Q: What does DFT-PBE give for NbTiO4 [#119] (ε_[100] = -0.75%, uniaxial)?
A: The volume is 12.6 A^3/atom.

Task: estimate the PET-MAD-S 1.6 (machine-learned potential) result for Ti2SiGe3 [#5] (ε_[001] = +0.5%, uniaxial).
Answer: volume 15.4 A^3/atom

Task: estimate the SevenNet-0 (machine-learned potential) result for Zn3GaAlO6 [R3m] (+1.5% uniaxial strain along [0001]).
Answer: volume 11.3 A^3/atom

Task: estimate the PET-OMat-S (machine-learned potential) result for GaSbP2 [P3m1].
Answer: volume 26.4 A^3/atom

Task: estimate the DFT-PBE result for Sn2SeTe [R-3m].
Answer: volume 30.2 A^3/atom

Task: estimate the PBEsol+D3 result for ZnCdTe2 [#156] ((0001) biaxial strain, ε = +1.5%).
Answer: volume 30.4 A^3/atom

Q: What does DFT (LDA) give for BiSnSbS4 [#160]?
A: The volume is 23.4 A^3/atom.

Q: What does DFT-PBE give for Sb2GaP2As [#156]?
A: The volume is 30.6 A^3/atom.

Task: estimate the LAK result for MgMn [Pm-3m].
Answer: volume 18.2 A^3/atom

Q: What does PET-OMat-S (machine-learned potential) give for platinum dialuminide (PtAl2) [#139] ((001) biaxial strain, ε = -2%)?
A: The volume is 14.9 A^3/atom.
Experiment gives unstrained PtAl2 (Fm-3m) a volume of 17.20 Å³/atom (diffraction).

Q: What does DFT-PBE give for Ge8S3Se2Te3 [#12] (at 4.5 GPa)?
A: The volume is 21.6 A^3/atom.

Task: estimate the DFT-PBEsol result for Sc [R-3m].
Answer: volume 23.6 A^3/atom
As measured, Sc (P63/mmc) has a volume of 24.97 Å³/atom (diffraction).